Calculated properties

Q: What does PBEsol give for SnGe₂C in R3m (+1% biaxial strain in the (0001) plane)?
A: The theoretical band gap is 0.00 eV.

Task: estimate the AM05 result for rutile germanium(IV) oxide in P4₂/mnm (+6.75% shear strain between [001] and [110]).
Answer: lowest optical phonon frequency at Γ (imaginary shown as negative) 144.4 1/cm

Q: What does PBEsol give for YGdMg₁₀ in C2/m?
A: The formation energy per atom is -0.04 eV/atom.

Q: What does r2SCAN give for AlCo₄La in Cmmm?
A: The cell volume per atom is 15.6 Å3/atom.

Q: What does PBEsol give for Li2TlGaTe4 in I-4 (+1% uniaxial strain along [001])?
A: The ΔE vs. the undeformed cell is 0.189 meV/atom and the stress along the uniaxial loading direction (positive for tension) is 0.197 GPa.

Q: What does HSE06 give for Al₄NiPt₂Cu in Cmmm?
A: The density of states within about 0.2 eV of the Fermi energy is 0.252 states/eV per atom.

Q: What does LDA give for GaRu₄Sr₂GeAs₂ in Amm2?
A: The density of states within about 0.4 eV of the Fermi energy is 0.512 states/eV per atom and the mixing enthalpy with respect to I4mm SrRu₂GeAs and I4mm SrRu₂GaAs is -1.585 meV/atom.

Task: estimate the PBEsol result for K₄SSe in R3̄m.
Answer: lowest optical phonon frequency at Γ (imaginary shown as negative) 60.21 1/cm, orientationally averaged electronic relative permittivity εr,∞ 3.268, lattice thermal conductivity at 300 K, averaged over x, y and z 2.041 W/m-K, κ_lat ⊥ c at 300 K 2.062 W/m-K, c-axis κ_lat at 300 K 2.000 W/m-K and direction-averaged lattice contribution to the thermal conductivity at 300 K with every element isotopically pure 2.053 W/m-K

Task: estimate the PBEsol result for Sn4Si3Ge in Cm.
Answer: density of states within about 0.4 eV of the Fermi energy 0.091 states/eV per atom, modulus of rigidity (Hill average) 35.51 GPa, E_Hill 88.73 GPa, highest zone-center phonon frequency of the computed cell 427.3 1/cm, mixing enthalpy with respect to P6̄m2 SnGe and P6̄m2 SnSi 2.634 meV/atom and ν_VRH 0.249

In experiments on AgGaO2 (Pna21), the volume is 13.59 Å³/atom (293 K, diffraction).
Q: What does MACE-MPA-0 (machine-learned potential) give for alpha-silver gallate?
A: The cell volume per atom is 12.6 Å3/atom.

Q: What does r2SCAN give for In2Ga3P4As in R3m?
A: The lattice parameter a is 4.006 Å, the unit-cell parameter c is 49.45 Å, the density is 4.622 g/cm3 and the average distance from each atom to its closest neighbor is 2.429 Å.

Q: What does optPBE-vdW give for tellurium(VI) oxide (TeO₃) in Pnnm?
A: The theoretical lowest direct bandgap is 0.702 eV.

Task: estimate the B3PW91 result for HgCd₂MgSSe₃ in Pm.
Answer: theoretical band gap 1.74 eV

Q: What does PET-MAD-S 1.6 (machine-learned potential) give for Cd₂CaCs₂S₄ in C2/m?
A: The formation energy per atom is -1.43 eV/atom.

Q: What does PBEsol give for Ru₂Mo in P6̄m2?
A: The density of states within about 0.2 eV of the Fermi energy is 0.918 states/eV per atom, the free-carrier plasma energy averaged over all directions is 6.706 eV, the free-carrier plasma energy in the ab plane is 7.115 eV, the Drude plasma energy ħω_p along the c axis is 5.803 eV, the (ρλ)_avg over directions is 6.071 10⁻¹⁶ Ω m² and the basal-plane ρλ is 5.300 10⁻¹⁶ Ω m².

Q: What does PET-MAD-S 1.6 (machine-learned potential) give for GaRh₂CaSi in I4mm (at 5 GPa)?
A: The cell volume per atom is 16.6 Å3/atom.

Q: What does MACE-MPA-0+D3(BJ) (machine-learned potential) give for Zn₃Mg₂STe₄ in R3m?
A: The elastic stiffness c44 is 14.81 GPa, the ν_VRH is 0.342, the longitudinal wave velocity of the polycrystalline aggregate is 3.979 km/s, the S-wave velocity of the polycrystalline material is 1.950 km/s and the θD^el is 214.0 K.

Task: estimate the EAM (force field) result for Ag₅Ni in Cmmm (-0.75% biaxial strain in the (001) plane) (remark: without LO-TO splitting).
Answer: ω_max(Γ) 187 1/cm

Q: What does TM give for beta-Co2As2O7 in C2/m (remark: doubtful)?
A: The hole effective mass (harmonic mean over directions) is 5.173 m_e.

Q: What does WC give for CdZn3SeTe3 in R3m?
A: The hole effective mass (harmonic mean over directions) is 0.183 m_e.

Task: estimate the GW (G0W0@HSE06) result for BiAgSrBa in F4̄3m.
Answer: theoretical lowest direct bandgap 0.764 eV

Q: What does HSE06+D3(BJ) give for Cd₆TeS₅ in Cm?
A: The theoretical lowest direct bandgap is 1.518 eV, the hole effective mass (harmonic mean over directions) is 0.435 m_e, the modulus of rigidity (Hill average) is 11.75 GPa, the E_Hill is 31.52 GPa and the ν_VRH is 0.341.

Q: What does r2SCAN give for GaInTe₂ in I4/mcm (-1% uniaxial strain along [100]) (remark: doubtful: differences from other cells or methods may come from unequal k-meshes, smearings or other settings; without LO-TO splitting)?
A: The ω_max(Γ) is 229 1/cm.

Q: What does RPA@r²SCAN give for AlZnAuSc in F4̄3m?
A: The formation energy per atom is -0.52 eV/atom.